Task: estimate the HSE06 hybrid DFT result for a (100) thin film of NiPt2W (t_film ≈ 10 Å, surface ∥ parent {110}_tet, Pd replacing the outermost Ni).
Answer: theoretical energy band gap 0.00 eV

Task: estimate the HSE06 hybrid DFT result for a (11-20)-oriented surface of rhombohedral BaF6Os [R-3m] (d_slab = 11.3 Å).
Answer: theoretical energy band gap 1.67 eV

Q: What does DFT (PBEsol) give for hexagonal Ag2Pd3Sr [P6/mmm]?
A: The theoretical energy band gap is 0.00 eV.

Q: What does HSE06 hybrid DFT give for a (010)-oriented surface of orthorhombic HgSe2Tl2 [Pbam] (d_slab = 17.1 Å)?
A: The theoretical energy band gap is 1.67 eV.

Task: estimate the r2SCAN meta-GGA result for Sn3SiO8 [C222].
Answer: theoretical energy band gap 2.41 eV

Q: What does optPBE-vdW give for a (10-10)-oriented surface of rhombohedral Ag2BaIn4Pd [R-3m] (d_slab = 4.0 Å)?
A: The theoretical energy band gap is 0.00 eV.

Q: What does HSE12 give for a (11-20)-oriented surface of rhombohedral BeHgS2 [R3m] (d_slab = 7.5 Å)?
A: The theoretical energy band gap is 2.98 eV.

Q: What does DSH give for Ca2HfO4 [Pbam]?
A: The theoretical energy band gap is 6.81 eV.

Experiment gives Pb0.8Sn0.2S (alloy, Pnma) a band gap of 1.22 eV (295 K, diffuse reflectance).
Q: What does HISS+SOC give for Pb4SnS5 [I4/m]?
A: The theoretical energy band gap is 0.25 eV.

Q: What does r2SCAN meta-GGA give for the (101) surface of BaSr2Sc2O6 [I4/mmm] (12.0 Å film)?
A: The theoretical energy band gap is 2.93 eV.

Q: What does GW (G₀W₀@r2SCAN) give for a (0001)-oriented surface of hexagonal lithium arsenide (Li3As) [P6_3/mmc] (d_slab = 7.8 Å)?
A: The theoretical energy band gap is 2.61 eV.

Task: estimate the HSEsol result for a (11-20)-oriented surface of hexagonal GaLaNi [P6_3/mmc] (d_slab = 4.3 Å).
Answer: theoretical energy band gap 0.00 eV